DFT results

rock-salt YN, -1% biaxial strain parallel to (111) | BEEF-vdW | cell volume per atom 14.6 Å^3/atom; vs experimental value: unstrained YN (Fm-3m): volume = 14.65 Å³/atom (diffraction)
Cu6TaVTe8 (P-4m2), +3% biaxial strain in the (110) plane, other dimensions held | HSE06 hybrid DFT | conduction-band effective mass 1.61 m_0